Simulation summary

Calculations on MnO (I-4m2) with hybrid DFT (HSE06) yield a volume of 13.1 A^3/atom. Measurements on MnO (Fm-3m) find a volume of 10.98 Å³/atom (diffraction).
With DFT (r2SCAN), we obtain for Ti3NbC4 (Cmmm) an elastic shear modulus of 208 GPa and an E of 499 GPa. In experiments on Ti0.75Nb0.25C (alloy, Fm-3m), the Young's modulus is 497 GPa (nanoindentation).
With DFT (r2SCAN), we obtain for Rb2Pt3TiI6Cl6 (P-1) a bulk modulus B of 12 GPa.
With r²SCAN+DMFT at 600 K with a fixed double counting, we obtain for BaLaNb2O7 (Imma) (double counting: fixed, bands: r2scan, kelvin: 600) a magnetic-ion contribution to the states at the poorer edge of the DMFT gap (0 if there is no gap or a wide band sets it) of 0.00 %.
With r²SCAN+U, we obtain for Fe3TiO6 (Pna21) a maximum local moment m_max of 3.81 μB, a spontaneous magnetization of 0.00 T and an energy gain of the FM state over the most stable alternative spin configuration of -156.5 meV per magnetic atom.
Calculations on WCuSi (C2/m) with PET-MAD, harmonic, on a structure that the potential relaxed and DFT didn't yield a minimum optical mode frequency at Γ from a machine-learning force field (MLFF, imaginary modes negative) of 18 cm-1, a highest zone-centre mode wavenumber from an ML force field neglecting LO/TO splitting of 386 cm-1, a minimum phonon frequency over cell-doubling q-points with a machine-learned interatomic potential (negative values denote imaginary frequencies) of 8 cm-1, a frequency of the most unstable phonon mode with a machine-learned interatomic potential (negative, or 0 if all modes are stable) of 0 cm-1, a highest phonon frequency from a machine-learned interatomic potential of 387 cm-1 and a MLIP-predicted mean phonon wavenumber of 210 cm-1.
Calculations on BiHg3SeS3Br (P63mc) with r²SCAN+rVV10 yield a net spin moment of 0.00 μB per atom.
With DFT (r2SCAN), we obtain for Ba2GaO3 (P-1) a calculated density of 5.48 g/cm3, a ΔE vs. competing phases of 32 meV per atom and a cohesion energy of 5.09 eV/atom.
Calculations on Lu2BeO4 (I-42d) with DFT (r2SCAN) yield an elastic shear modulus of 80 GPa and an E of 207 GPa.
With B3LYP, we obtain for ThTaN3 (Pnma) a volume of 16.6 A^3/atom.
Calculations on InIrO (P-3) (ISPIN = 1) with DFT (r2SCAN) yield a calculated density of 12.38 g/cm3, a cohesion energy of 5.00 eV/atom and a N(EF) of 0.299 per eV per atom.
With DFT (r2SCAN), we obtain for LaCmAu2 (Pbcm) a maximum local moment m_max of 6.93 μB, a spontaneous magnetization of 0.00 T, a spin polarization ratio at the Fermi energy (absolute value) of 0.00 % and an energy gain of the FM state over the most stable alternative spin configuration of -37 meV per magnetic atom.
With r²SCAN+rVV10, we obtain for Ga2Sn2O6(N2O2) (Pnnm) a net spin moment of 0.00 μB per atom.
With DFT (r2SCAN), we obtain for MgB2C4 (C2/c) a net spin moment of 0.00 μB per atom.
Calculations on ReSi18N30H11 (P1) with DFT (r2SCAN) yield a calculated density of 3.01 g/cm3, a ΔE vs. competing phases of 44 meV per atom and a cohesion energy of 5.31 eV/atom.
With hybrid DFT (HSE06), we obtain for Mn2TiO6 (P42/mnm) a computed band gap Eg of 1.95 eV.
Calculations on Fe2O2(OH)2·H2O (P21) with r²SCAN+U+rVV10 yield a volume of 7.9 A^3/atom.
Calculations on LaY4BiO10 (P-1) (ISPIN = 1) with r²SCAN+rVV10 yield a ΔEf of -3.26 eV/atom.
With hybrid DFT (HSE06), we obtain for Sc2(SeO3)3 (P63/m) a computed band gap Eg of 5.78 eV.
With r²SCAN+rVV10, we obtain for SrInRuO5 (C2/c) a volume of 14.5 A^3/atom.
With DFT (r2SCAN), we obtain for Ca4TiAs4 (P-43n) a net spin moment of 0.00 μB per atom.
Calculations on Sr3Cu2Tc3O10 (P1) with r²SCAN+U yield a ΔEf of -2.14 eV/atom.
With DFT (r2SCAN), we obtain for CoNiPt2 (P4/mmm) a bulk modulus B of 228 GPa.
Calculations on ThVO3N (C2/m) with hybrid DFT (HSE06) yield a volume of 14.5 A^3/atom.